Computed values

We ran DFT-PBEsol on LaZn2 (space group P6/mmm) (at 3 GPa) and found that its V/N is 20.5 Å^3/atom. Experiment gives LaZn2 (Imma) at ambient pressure a volume of 23.00 Å³/atom (diffraction).

We ran PET-MAD-S 1.6+D3(BJ) (machine-learned potential) on Ga₃AlSb₄ (space group Pmm2) (+1.5% uniaxial strain along [010]) and found that its strain energy Es is 1.456 meV per atom and its uniaxial tensile stress (negative in compression) is 1.100 GPa.

We ran vdW-DF2 on CaCu5-type LaCo5 (space group P6/mmm) and found that its magnetization M is 1.19 Bohr magnetons per atom. Experimentally, it has a saturation moment per atom of 1.41 μB (4.2 K, magnetization).

We ran DFT-PBE on a two-dimensional structure of InGaSe₂ (+4.8% biaxial strain in its plane) and found that its ionisation energy is 5.71 eV.

When TaMoB₄ (space group P6̄m2) is calculated with DFT-PBE, the V/N is 9.5 Å^3/atom.

We ran DFT-PBEsol on TaNbN₂ (space group Pmm2) and found that its DOS near EF (about ±0.2 eV) is 0.067 states/eV per atom, its Hill shear modulus is 243.3 GPa, its VRH-averaged elastic modulus E is 593.0 GPa, its Poisson's ratio (Hill) is 0.218, its longitudinal wave speed cL in a polycrystal is 7.578 km s⁻¹ and its speed of sound (shear waves, polycrystal) is 4.548 km s⁻¹.

We ran DFT-PBE on PbSi9 (space group R3m) (at 2 GPa) and found that its relative volume change is -2.500 %.

When TiZrO₄ (space group P4̄m2) (at 4 GPa) is calculated with DFT-PBE, the computed band gap is 2.41 eV. In the lab, TiZrO4 (alloy, Pbcn) at ambient pressure shows a band gap of 3.65 eV (diffuse reflectance at room temperature).

We ran HSE03 on a two-dimensional structure of HfZrTiS₆ and found that its E_vac − E_CBM is 5.24 eV.

When TaN (space group P6̄2m) is calculated with DFT-PBE, the E_form is -1.18 eV/atom. Measurements on TaN (phase not stated) find a formation enthalpy of -252.3 kJ/mol (298 K).

When AuAlCl4 (space group C2/m) is calculated with PBE+D3(BJ), the length of lattice vector a is 11.61 angstrom, the lattice constant b is 3.455 angstrom, the unit cell dimension c is 7.053 angstrom, the density is 4.395 g/cm3, the mean nearest-neighbour distance is 2.397 angstrom and the β (conventional cell) is 102.3 deg.

When AlGaO₃ (space group R32) is calculated with GW (G0W0 from PBEsol), the computed band gap is 6.35 eV. Measurements on AlGaO3 (alloy, R-3c) find a band gap of 6.45 eV (film, XPS energy-loss onset).